PBEsol run on Mo₂NbW [Imm2] finished: ρ = 12.24 g/cm^3, average nearest-neighbor distance ⟨dNN⟩ = 2.730 Å, unit-cell parameter a = 3.164 Å, lattice parameter b = 4.474 Å, unit-cell parameter c = 8.987 Å, mean bond length between the W site and its 14 nearest neighbours = 2.926 Å
PBE run on ZnPbS₂ [P3m1] finished: ρ = 5.196 g/cm^3, average nearest-neighbor distance ⟨dNN⟩ = 2.485 Å, unit-cell parameter a = 3.947 Å, unit-cell parameter c = 7.974 Å, mean bond length between the Pb site and its 4 nearest neighbours = 2.888 Å
r2SCAN run on Al₂Bi₅LaO₁₂ [Cm] finished: ρ = 7.877 g/cm^3, average nearest-neighbor distance ⟨dNN⟩ = 2.013 Å, unit-cell parameter a = 11.70 Å, lattice parameter b = 9.147 Å, unit-cell parameter c = 5.634 Å, interaxial angle β in the conventional cell = 90.90 deg
PBE run on Au₂RbBr₃ [Cmcm] finished: ρ = 5.799 g/cm^3, average nearest-neighbor distance ⟨dNN⟩ = 2.821 Å, unit-cell parameter a = 10.58 Å, lattice parameter b = 13.83 Å, unit-cell parameter c = 5.631 Å, mean bond length between the Rb site and its 8 nearest neighbours = 3.643 Å
PBEsol run on B2 FeCo finished: ρ = 8.682 g/cm^3, average nearest-neighbor distance ⟨dNN⟩ = 2.425 Å, unit-cell parameter a = 2.800 Å, mean bond length between the Fe site and its 8 nearest neighbours = 2.425 Å; vs experiment: density 8.2 g/cm³ (wairauite), a = 2.86 Å (wairauite)
rev-vdW-DF2 run on ReWSe₂Te₂ [P3m1] finished: ρ = 9.539 g/cm^3, average nearest-neighbor distance ⟨dNN⟩ = 2.603 Å, unit-cell parameter a = 3.409 Å, unit-cell parameter c = 13.55 Å, mean bond length between the Re site and its 6 nearest neighbours = 2.630 Å
PBE run on Ti [Fm-3m] finished: ρ = 4.568 g/cm^3, average nearest-neighbor distance ⟨dNN⟩ = 2.909 Å, unit-cell parameter a = 4.113 Å, minimum Ti–neighbor distance d_min = 2.909 Å; vs experiment: Ti (fcc, Fm-3m): a = 4.02 Å (film, nanostructure, nanocrystalline, initial growth stage, ion-beam sputtered); Ti (phase not stated): density 4.51 g/cm³ (one of several solid forms)
PBE run on SnTiPb₂O₆ [P4/mmm] finished: ρ = 8.459 g/cm^3, average nearest-neighbor distance ⟨dNN⟩ = 2.156 Å, unit-cell parameter a = 4.060 Å, unit-cell parameter c = 8.061 Å, mean bond length between the Pb site and its 12 nearest neighbours = 2.864 Å
PBE run on L12 FeNi₃, biaxial ε∥ = -3%, (001) plane finished: ρ = 8.926 g/cm^3, average nearest-neighbor distance ⟨dNN⟩ = 2.429 Å, minimum first-shell distance around Fe = 2.429 Å, maximum first-shell bond length around iron = 2.509 Å, strain along the (001) plane normal = 3.254 %
PBE run on L12 SnMg₃ finished: ρ = 3.520 g/cm^3, average nearest-neighbor distance ⟨dNN⟩ = 3.174 Å, unit-cell parameter a = 4.488 Å, mean bond length between the Mg site and its 12 nearest neighbours = 3.174 Å; vs experiment: SnMg3 (Pm-3m): a = 4.53 Å (nanostructure, aberration-corrected STEM)
PBEsol run on spinel Cr₂HgS₄, uniaxial strain ∥ [001]: -3% finished: ρ = 5.511 g/cm^3, average nearest-neighbor distance ⟨dNN⟩ = 2.385 Å, minimum first-shell distance around Cr = 2.367 Å, maximum first-shell bond length around chromium = 2.386 Å, avg. transverse strain εT = 1.176 %; vs experiment: unstrained Cr2HgS4 (spinel, Fd-3m): density 5.32 g/cm³
PBE run on TiRb₂F₆ [P3̄m1] finished: ρ = 3.558 g/cm^3, average nearest-neighbor distance ⟨dNN⟩ = 2.153 Å, unit-cell parameter a = 6.033 Å, unit-cell parameter c = 4.928 Å, mean bond length between the Ti site and its 6 nearest neighbours = 1.897 Å; vs experiment: density 3.6 g/cm³
PBE run on V₃In₃As₈ [Pm] finished: ρ = 5.252 g/cm^3, average nearest-neighbor distance ⟨dNN⟩ = 2.480 Å, unit-cell parameter a = 8.127 Å, lattice parameter b = 4.680 Å, unit-cell parameter c = 9.644 Å, interaxial angle β in the conventional cell = 109.1 deg
PBEsol run on Hg₂SSe [Cc] finished: ρ = 7.806 g/cm^3, average nearest-neighbor distance ⟨dNN⟩ = 2.579 Å, unit-cell parameter a = 8.513 Å, lattice parameter b = 14.73 Å, unit-cell parameter c = 8.149 Å, interaxial angle β in the conventional cell = 121.5 deg
PBEsol run on FeAsO₄ [Cmcm] finished: ρ = 4.634 g/cm^3, average nearest-neighbor distance ⟨dNN⟩ = 1.746 Å, unit-cell parameter a = 5.497 Å, lattice parameter b = 8.111 Å, unit-cell parameter c = 6.261 Å, mean bond length between the As site and its 4 nearest neighbours = 1.719 Å; vs experiment: FeAsO4 (monoclinic, P21/c): density 4.32 g/cm³ (single crystal, specific gravity)
PBEsol run on Ge-I (remark: doubtful) finished: ρ = 5.247 g/cm^3; vs experiment: density 5.3267 g/cm³ (diamond, 300 K)
PBEsol run on NbTaY₂O₈ [Pnc2] finished: ρ = 6.344 g/cm^3, average nearest-neighbor distance ⟨dNN⟩ = 1.980 Å, unit-cell parameter a = 5.164 Å, lattice parameter b = 4.582 Å, unit-cell parameter c = 12.82 Å, mean bond length between the Y site and its 6 nearest neighbours = 2.241 Å
PBE run on PbInPt₅ [P4/mmm] finished: ρ = 16.55 g/cm^3, average nearest-neighbor distance ⟨dNN⟩ = 2.840 Å, unit-cell parameter a = 4.022 Å, unit-cell parameter c = 8.048 Å, mean bond length between the Pb site and its 8 nearest neighbours = 2.839 Å
r²SCAN+D3(BJ) run on W2S3Se [P2/m] finished: ρ = 8.070 g/cm^3, average nearest-neighbor distance ⟨dNN⟩ = 2.423 Å, unit-cell parameter a = 5.538 Å, lattice parameter b = 3.201 Å, unit-cell parameter c = 12.60 Å, interaxial angle β in the conventional cell = 90.48 deg
PBE run on ZrTiPb₂O₆ [P4/mmm] finished: ρ = 7.977 g/cm^3, average nearest-neighbor distance ⟨dNN⟩ = 2.173 Å, unit-cell parameter a = 5.743 Å, unit-cell parameter c = 4.100 Å, mean bond length between the Zr site and its 6 nearest neighbours = 2.078 Å
PBEsol run on GeHf₃O₈ [Pmmm] finished: ρ = 8.705 g/cm^3, average nearest-neighbor distance ⟨dNN⟩ = 2.009 Å, unit-cell parameter a = 3.130 Å, lattice parameter b = 6.663 Å, unit-cell parameter c = 6.733 Å, mean bond length between the Hf site and its 6 nearest neighbours = 2.060 Å
PBEsol run on A15 Nb₃Si finished: ρ = 7.869 g/cm^3, average nearest-neighbor distance ⟨dNN⟩ = 2.604 Å, unit-cell parameter a = 5.059 Å, mean bond length between the Si site and its 12 nearest neighbours = 2.828 Å; vs experiment: a = 5.091 Å (X-ray diffraction); Nb3Si (Ni3P type): density 7.3 g/cm³
PBEsol run on Ti3Ta2Pt4Cu [P4mm] finished: ρ = 14.84 g/cm^3, average nearest-neighbor distance ⟨dNN⟩ = 2.745 Å, unit-cell parameter a = 2.782 Å, unit-cell parameter c = 19.50 Å, d_avg (Pt site to first-shell neighbours) = 2.880 Å
PBEsol run on BAlSb₂ [P3m1] finished: ρ = 5.037 g/cm^3, average nearest-neighbor distance ⟨dNN⟩ = 2.382 Å, unit-cell parameter a = 3.969 Å, unit-cell parameter c = 6.797 Å, mean bond length between the B site and its 4 nearest neighbours = 2.368 Å
PBE run on ZrSi₂N₄ [Pm] finished: ρ = 3.881 g/cm^3, average nearest-neighbor distance ⟨dNN⟩ = 1.801 Å, unit-cell parameter a = 7.857 Å, lattice parameter b = 3.087 Å, unit-cell parameter c = 7.864 Å, interaxial angle β in the conventional cell = 114.1 deg
LDA run on InGaSb₂ [P3m1] finished: ρ = 5.787 g/cm^3, average nearest-neighbor distance ⟨dNN⟩ = 2.673 Å, unit-cell parameter a = 4.410 Å, unit-cell parameter c = 7.293 Å, mean bond length between the In site and its 4 nearest neighbours = 2.762 Å
PBE run on SnC [P6₃mc] finished: ρ = 6.599 g/cm^3, average nearest-neighbor distance ⟨dNN⟩ = 2.202 Å, unit-cell parameter a = 3.596 Å, unit-cell parameter c = 23.50 Å, mean bond length between the Sn site and its 4 nearest neighbours = 2.202 Å
PBE run on NbW₃GeSi₇ [I4mm] finished: ρ = 8.928 g/cm^3, average nearest-neighbor distance ⟨dNN⟩ = 2.645 Å, unit-cell parameter a = 4.606 Å, unit-cell parameter c = 16.02 Å, mean bond length between the Nb site and its 10 nearest neighbours = 2.661 Å
PBE run on SrBPF₁₀ [P6̄2m] finished: ρ = 2.961 g/cm^3, average nearest-neighbor distance ⟨dNN⟩ = 1.616 Å, unit-cell parameter a = 10.17 Å, unit-cell parameter c = 5.996 Å, mean bond length between the Sr site and its 9 nearest neighbours = 2.595 Å
rev-vdW-DF2 run on AlGaBP₃ [Cm] finished: ρ = 3.277 g/cm^3, average nearest-neighbor distance ⟨dNN⟩ = 2.142 Å, unit-cell parameter a = 15.44 Å, lattice parameter b = 3.410 Å, unit-cell parameter c = 8.031 Å, interaxial angle β in the conventional cell = 106.1 deg
PBEsol run on YLaSe₃ [P3m1] finished: ρ = 5.657 g/cm^3, average nearest-neighbor distance ⟨dNN⟩ = 2.888 Å, unit-cell parameter a = 4.675 Å, unit-cell parameter c = 7.207 Å, d_avg (Se site to first-shell neighbours) = 3.217 Å
PBE run on spinel CdAl2O4 [Fd-3m] finished: ρ = 5.027 g/cm^3, average nearest-neighbor distance ⟨dNN⟩ = 1.987 Å, unit-cell parameter a = 8.475 Å, mean bond length between the Al site and its 6 nearest neighbours = 1.962 Å